First-principles data

boron monoselenide (BSe) in Fmm2, #42; HSE; calculated band gap 2.75 eV
kiddcreekite Cu₆SnWS₈; r²SCAN; calculated band gap 0.81 eV
CdZn2HgSe3Te in Cm, Cm order with 50% unlike pairs; vdW-DF-C09 (remark: doubtful: it includes the strain energy of another functional's geometry); formation energy -0.40 eV/atom
C₆H₂₀Cl₂N₂O₁₀ in C2/c, #15, under an applied pressure of 6 GPa; rVV10; lattice constant a 16.14 Å; lattice constant b 6.891 Å; lattice constant c 12.63 Å; density 2.042 g/cm³; mean distance to the nearest neighbour 1.161 Å; shortest distance from Cl to its first shell of neighbours 1.459 Å; vs experiment: C6H20Cl2N2O10 (C2/c): a = 16.86, b = 7.266, c = 14.453 Å (single crystal, 150 K, single-crystal X-ray diffraction, on the paper's own axes)
Mn₃CoRuGe₃ in P6₃22, #182; PBEsol+DMFT; largest lasting moment of a d shell in the paramagnet 2.984 μB; largest instantaneous moment of a d shell 3.272 μB
Ga₆NPAs₄ in Pm, #6; MACE-MPA-0 (machine-learned potential); lowest optical phonon at the zone centre (negative if imaginary) 53.34 cm⁻¹
In₂Ga₅PBi₆ in R3m, #160; GGA-PBEsol; density of states within about 0.4 eV of the Fermi level 0.159 states/eV per atom
Pd₅Au₂Cu in I4/mmm, #139; r²SCAN; volume 15.2 Å³/atom